## ZnCd3Te4 [Pm-3m]
rMS-RPBEl results
electronic density of states near the Fermi level (within about 0.2 eV): 0.557 states/eV per atom

## W2NbAl5 [I4/mmm]
PBEsol results
electronic density of states near the Fermi level (within about 0.2 eV): 0.546 states/eV per atom
modulus of rigidity (Hill average): 59.05 GPa
Young's modulus (Voigt–Reuss–Hill average): 158.1 GPa
elastic modulus C11: 207.1 GPa
elastic modulus C12: 190.8 GPa
elastic modulus C13: 105.3 GPa

## cubic tantalum mononitride
LAK results
electronic density of states near the Fermi level (within about 0.2 eV): 0.410 states/eV per atom
mean carrier speed at the Fermi energy: 9.977 10⁵ m/s

## Sc2CoRh3Sn2 [Fmmm], +1.5% uniaxial strain along [100]
HSE06 results
electronic density of states near the Fermi level (within about 0.2 eV): 0.381 states/eV per atom

## orthorhombic strontium molybdate(IV), +1.5% uniaxial strain along [001], other dimensions held
PBEsol results
remark: doubtful
electronic density of states near the Fermi level (within about 0.2 eV): 0.395 states/eV per atom

## MgSc4Al5 [P4/mmm], +1.5% biaxial strain in the (001) plane
HSE06 results
electronic density of states near the Fermi level (within about 0.2 eV): 0.422 states/eV per atom
elastic strain energy: 1.961 meV/atom
average in-plane normal stress (+ tensile, − compressive): 1.101 GPa

## V2Ru3 [I4/mmm]
OFR2 results
electronic density of states near the Fermi level (within about 0.2 eV): 0.810 states/eV per atom

## CoIn2 [Fm-3m], on the lattice of PdIn2
AM05 results
electronic density of states near the Fermi level (within about 0.2 eV): 0.887 states/eV per atom
mean carrier speed at the Fermi energy: 4.725 10⁵ m/s
largest atomic spin magnetic moment: 0.000 μB

## TaRh2 [Immm]
r2SCAN results
electronic density of states near the Fermi level (within about 0.2 eV): 0.990 states/eV per atom
mean carrier speed at the Fermi energy: 3.280 10⁵ m/s
modulus of rigidity (Hill average): 72.96 GPa
Young's modulus (Voigt–Reuss–Hill average): 199.1 GPa
Voigt-Reuss-Hill Poisson ratio ν_VRH: 0.365
polycrystalline longitudinal sound velocity: 4.912 km s⁻¹

## Ba2InBiP [P21/m], at 0.5 GPa
v2-sregTM results
electronic density of states near the Fermi level (within about 0.2 eV): 0.462 states/eV per atom

## MgZrPd2 [Cmmm]
r2SCAN results
electronic density of states near the Fermi level (within about 0.2 eV): 0.619 states/eV per atom

## VAu [P4/mmm], +3% uniaxial strain along [001]
r2SCAN results
remark: doubtful
electronic density of states near the Fermi level (within about 0.2 eV): 1.107 states/eV per atom
uniaxial stress σ (positive in tension): 2.996 GPa

## NiCd6 [R-3m]
PBEsol results
electronic density of states near the Fermi level (within about 0.2 eV): 0.266 states/eV per atom

## Hf2Co2Cu [P4/mbm], on the lattice of Hf2Co2Au
HSE06 results
electronic density of states near the Fermi level (within about 0.2 eV): 0.523 states/eV per atom

## zinc(II) selenide [P63/mmc]
PBEsol+SOC results
electronic density of states near the Fermi level (within about 0.2 eV): 0.158 states/eV per atom

## Co2FeAl [Fm-3m], +2.4% biaxial strain in the (110) plane, other dimensions held
PBEsol results
electronic density of states near the Fermi level (within about 0.2 eV): 0.275 states/eV per atom
mean carrier speed at the Fermi energy: 6.091 10⁵ m/s
DOS spin polarization near E_F: 58.51 %
largest atomic spin magnetic moment: 2.737 μB
magnetocrystalline anisotropy energy (positive for an easy axis): -0.011 meV/atom
magnetocrystalline anisotropy constant K (K > 0 for an easy axis): -0.157 MJ/m³
expt.: CoFe0.5Al0.5 (Pm-3m): ordered moment 2.68 μB (film, 10 nm, for Fe, 300 K, XMCD sum rules)

## IrCo2NiAl4 [R-3m]
r2SCAN results
electronic density of states near the Fermi level (within about 0.2 eV): 0.226 states/eV per atom
DOS spin polarization near E_F: 27.23 %
largest atomic spin magnetic moment: 0.937 μB

## Rh2Pt3Cu2 [R3m]
PBEsol results
remark: doubtful
electronic density of states near the Fermi level (within about 0.2 eV): 1.268 states/eV per atom

## Pd3Ni3Cd2 [Pmmm]
r²SCAN+rVV10 results
electronic density of states near the Fermi level (within about 0.2 eV): 0.749 states/eV per atom
DOS spin polarization near E_F: -57.94 %
largest atomic spin magnetic moment: 0.754 μB

## PdAuSn [F-43m]
AM05 results
electronic density of states near the Fermi level (within about 0.2 eV): 0.468 states/eV per atom
mean carrier speed at the Fermi energy: 9.403 10⁵ m/s

## TiNb2TaSi4 [Pmm2], on the lattice of TiMo2TaSi4
BEEF-vdW results
remark: doubtful
electronic density of states near the Fermi level (within about 0.2 eV): 0.461 states/eV per atom

## ZrRuCo4 [F-43m], -2% biaxial strain in the (001) plane
BEEF-vdW results
electronic density of states near the Fermi level (within about 0.2 eV): 1.058 states/eV per atom
DOS spin polarization near E_F: -62.00 %
largest atomic spin magnetic moment: 1.456 μB

## L12 TiPd3, -3% biaxial strain in the (111) plane, other dimensions held
optPBE-vdW results
electronic density of states near the Fermi level (within about 0.2 eV): 0.582 states/eV per atom
mean carrier speed at the Fermi energy: 2.139 10⁵ m/s
elastic strain energy: 40.92 meV/atom
average in-plane normal stress (+ tensile, − compressive): -15.49 GPa

## HfTi2C2 [P3m1]
LDA results
electronic density of states near the Fermi level (within about 0.2 eV): 0.388 states/eV per atom

## V5Ir [Cmmm], +3% biaxial strain in the (100) plane
r2SCAN results
electronic density of states near the Fermi level (within about 0.2 eV): 0.823 states/eV per atom
average in-plane normal stress (+ tensile, − compressive): 7.462 GPa

## Au4B [R-3m], -2.4% biaxial strain in the (0001) plane
HSE06 results
electronic density of states near the Fermi level (within about 0.2 eV): 0.270 states/eV per atom

## Mn3Ga2Si [Cmmm]
OFR2 results
electronic density of states near the Fermi level (within about 0.2 eV): 0.470 states/eV per atom
DOS spin polarization near E_F: -28.11 %
largest atomic spin magnetic moment: 2.534 μB

## Ta3VCo2 [Fmm2], +0.5% uniaxial strain along [001]
r²SCAN+SOC results
electronic density of states near the Fermi level (within about 0.2 eV): 0.892 states/eV per atom

## PtTaF6 [C2/m], -3.6% biaxial strain in the (100) plane, other dimensions held
TASK results
electronic density of states near the Fermi level (within about 0.2 eV): 0.468 states/eV per atom

## SrMnSi [P4/nmm]
PBEsol results
electronic density of states near the Fermi level (within about 0.2 eV): 0.699 states/eV per atom
DOS spin polarization near E_F: -20.55 %
modulus of rigidity (Hill average): 24.30 GPa
Young's modulus (Voigt–Reuss–Hill average): 58.86 GPa
elastic modulus C11: 84.91 GPa
elastic modulus C12: 30.15 GPa

## Pd3Ag2 [P4/mmm]
HSEsol results
electronic density of states near the Fermi level (within about 0.2 eV): 0.441 states/eV per atom

## B2 VRu [Pm-3m]
LDA results
electronic density of states near the Fermi level (within about 0.2 eV): 1.667 states/eV per atom
mean carrier speed at the Fermi energy: 3.015 10⁵ m/s
modulus of rigidity (Hill average): 83.49 GPa
Young's modulus (Voigt–Reuss–Hill average): 228.4 GPa
elastic modulus C11: 361.6 GPa
elastic modulus C12: 251.2 GPa